Calculated properties

cubic CuIrPdTi(110) slab [#216], film thickness 4.3 Å
functional: r2SCAN+SOC
remark: doubtful: it includes the strain energy of another functional's geometry
surface energy: 1.98 J/m²

tetragonal CoMoTiV(110) slab [#99], film thickness 8.5 Å
functional: DFT (r2SCAN)
density of states within about 0.2 eV of the Fermi level: 1.001 states/eV per atom

orthorhombic FLaS [#62]
functional: DD-r2SCANH
computed widest gap near the Fermi level: 4.734 eV
computed gap between filled and empty levels: 4.734 eV
experiment: FLaS (P4/nmm): band gap 2.71 eV (powder, diffuse reflectance)

tetragonal AgCs2F4(100) slab, film thickness 11.1 Å
functional: optPBE-vdW
work function: 5.09 eV

YCu3Ga2 [P63/mmc], (10-10) surface, 7.1 Å film
functional: DFT-PBEsol
work function: 4.30 eV

monoclinic Ge2O16Si4SnZr [#8]
functional: MACE-MPA-0 (machine-learned potential)
volume: 9.6 Å³ per atom

tetragonal Ba3Mg4Zn4 [#121], neutral V_Zn, 33-site supercell, all Δμ = 0 relative to the elemental phases
functional: MS0
remark: doubtful: it includes the strain energy of another functional's geometry
formation energy: 0.40 eV

tetragonal CaSi8Y3 [#115]
functional: DFT (r2SCAN)
density of states within about 0.4 eV of the Fermi level: 0.327 states/eV per atom